First-principles data

* ZrSHCl (R3m): optB86b-vdW calculated Eg (direct) 2.204 eV
* potassium thallium indium chloride K₄TlInCl₆ (C2/m), +1.5% biaxial strain in the (010) plane, other dimensions held: CAM-B3LYP calculated Eg (direct) 7.156 eV
* C₂H₈CdI₂N₄Te₂ (P2₁/c): DD-RSH-CAM calculated Eg (direct) 4.217 eV
* Hf1 Se4 Te1 (P2/m): LAK calculated Eg (direct) 0.995 eV
* C₂₄H₁₆F₄I₂N₂ (P-1), +2.4% uniaxial strain along [010], other dimensions held: vdW-DF-cx calculated Eg (direct) 3.128 eV
* Mg1 S1 Te4 Zn4 (I-4m2), +4.5% uniaxial strain along [110]: DFT (LDA) calculated Eg (direct) 1.115 eV
* thallium niobium fluoride TlNbF₈ (Amm2): GW (G₀W₀@r2SCAN) calculated Eg (direct) 5.015 eV, median photon energy hν for optical transitions 12.22 eV
* indium gallium sulfide InGaS₃ (Cmc2₁), +2.4% biaxial strain in the (010) plane: PBEsol+D3 calculated Eg (direct) 1.419 eV; vs measured: unstrained InGaS3 (P61): band gap = 2.73 eV (imaging spectroscopic ellipsometry)